Calculated properties

Task: estimate the DFT-PBEsol result for cubic C1 V3 Zn3 (Fd3̄m).
Answer: mean atomic volume 12.0 Å³/atom

Q: What does DFT-r2SCAN give for tetragonal iron mononitride (FeN) (P4₂/mmc)?
A: The mean atomic volume is 10.8 Å³/atom.
Measurements on FeN (F-43m) find a volume of 9.99 Å³/atom (diffraction).

Task: estimate the DFT-r2SCAN result for BaAg3P (Cmcm).
Answer: mean atomic volume 22.6 Å³/atom

Q: What does DFT-r2SCAN give for cubic Ag1 Cs1 (Pm3̄m)?
A: The mean atomic volume is 43.6 Å³/atom.

Q: What does DFT-r2SCAN give for tetragonal Ba1 O2 Zr1 (I4/mmm)?
A: The mean atomic volume is 19.6 Å³/atom.

Task: estimate the r2SCAN+rVV10 result for monoclinic Si1 Te3 (P2₁/c).
Answer: mean atomic volume 33.2 Å³/atom

Q: What does DFT-r2SCAN give for In2RuO5 (C2/c)?
A: The mean atomic volume is 12.3 Å³/atom.

Q: What does r2SCAN+rVV10 give for monoclinic Fe1 Ta2 Te6 (C2/m)?
A: The mean atomic volume is 26.6 Å³/atom.

Q: What does DFT-r2SCAN give for alpha-silver orthovanadate?
A: The mean atomic volume is 14.5 Å³/atom.
Experiment gives it a volume of 14.55 Å³/atom (153 K, diffraction).

Q: What does DFT-r2SCAN give for monoclinic bismuth vanadium tetraoxide (BiVO₄) (C2/c)?
A: The mean atomic volume is 12.3 Å³/atom.
Experimentally, BiVO4 (Pbcn) has a volume of 13.46 Å³/atom (diffraction).

Q: What does DFT-r2SCAN give for YAlCO (P63mc)?
A: The mean atomic volume is 13.4 Å³/atom.

Task: estimate the r2SCAN+U+rVV10 result for NiRuCl6 (C2).
Answer: mean atomic volume 22.4 Å³/atom

Task: estimate the DFT-r2SCAN result for distorted inverse spinel lithium copper vanadate.
Answer: mean atomic volume 10.1 Å³/atom
Measurements on it find a volume of 10.26 Å³/atom (diffraction).

Q: What does DFT-r2SCAN give for InGeO (C2/c)?
A: The mean atomic volume is 20.2 Å³/atom.

Task: estimate the DFT-r2SCAN result for triclinic O7 Tl2 W2 (P1̄).
Answer: mean atomic volume 16.8 Å³/atom

Q: What does DFT-r2SCAN give for Nb2Mn (Cmmm)?
A: The mean atomic volume is 16.6 Å³/atom.